Calculations on As2S2Te in I4/mmm with r2SCAN yield a volume per atom of 22.2 A^3/atom.
With r2SCAN, we obtain for VMnFeGa in F-43m (+2.4% uniaxial strain along [111]) (remark: doubtful) a volume per atom of 13.5 A^3/atom.
Calculations on Pb2CdSnS4 in Cmmm with PBEsol yield a volume per atom of 23.7 A^3/atom.
With PET-OMat-S (machine-learned potential), we obtain for MgZn5S4Te2 in R3 a volume per atom of 23.7 A^3/atom.
With PBEsol, we obtain for NbCr3C4 in Pm-3m (-1% biaxial strain in the (001) plane) a volume per atom of 9.0 A^3/atom.
Calculations on Ba2NiLi3Si2 in P3m1 with MACE-MPA-0 (machine-learned potential) yield a volume per atom of 23.2 A^3/atom.
Calculations on MgCd3Se3Te in Pmm2 with r2SCAN yield a volume per atom of 23.8 A^3/atom.
Calculations on SrYFe2O5 in P4/mmm with HSE06 yield a volume per atom of 12.4 A^3/atom.
With PET-OMat-S (machine-learned potential), we obtain for VRu2NbN4 in P3m1 a volume per atom of 10.2 A^3/atom.
Calculations on Ir2GaB in Cmcm with PET-OMat-S (machine-learned potential) yield a volume per atom of 12.7 A^3/atom.
Calculations on AgCd2GaO4 in Fmm2 with r2SCAN yield a volume per atom of 15.0 A^3/atom.
When CO2 (Pa-3) at ambient pressure is measured, the volume is 14.82 Å³/atom (150 K, diffraction). With r2SCAN+D3(BJ), we obtain for carbon dioxide in P4_2/mnm (under an applied pressure of 0.5 GPa) (remark: doubtful: two programs disagree under rVV10) a volume per atom of 13.3 A^3/atom.
In the lab, TiO2 (P42/mnm) shows a volume of 10.40 Å³/atom (diffraction). Calculations on fluorite TiO2 in Fm-3m with vdW-DF2 yield a volume per atom of 9.9 A^3/atom.
With MACE-MPA-0 (machine-learned potential), we obtain for Pd4In2SnSb in Pm (remark: doubtful: it relaxed to a cell whose proportions differ from the given one's by over 8%) a volume per atom of 19.7 A^3/atom.
Calculations on ordered Mg0.5Hg0.5S in Cm (+2% equibiaxial strain in (001)) with PET-OMat-S (machine-learned potential) yield a volume per atom of 25.3 A^3/atom.
With PBEsol, we obtain for TiNb4N5 in C2/m (at 6 GPa) a volume per atom of 10.1 A^3/atom.
With PBEsol, we obtain for Ta2WN3 in P3 (-4.5% biaxial strain in the (0001) plane) a volume per atom of 10.5 A^3/atom.
Calculations on LuAuP2 in P4/nmm with HISS yield a volume per atom of 18.0 A^3/atom.
Calculations on PtNi3Ge2 in P4mm with r2SCAN yield a volume per atom of 12.9 A^3/atom.
Calculations on Cu12Zn3Sn in P4/mmm (under an applied pressure of 16 GPa) with r2SCAN yield a volume per atom of 11.4 A^3/atom.
Experiment gives unstrained V2O5 (Pmmn) a volume of 12.80 Å³/atom (292 K, diffraction). With rev-vdW-DF2, we obtain for β-vanadium pentoxide (uniaxially strained by +3% along [010]) a volume per atom of 11.5 A^3/atom.
With rev-vdW-DF2, we obtain for ScSe3 in Cmcm (uniaxially strained by +2.4% along [010]) a volume per atom of 21.6 A^3/atom.
With HSE06, we obtain for Ag3In5 in Cm a volume per atom of 22.7 A^3/atom.
With r2SCAN, we obtain for SrEuAu4Sn4 in P4mm a volume per atom of 24.9 A^3/atom.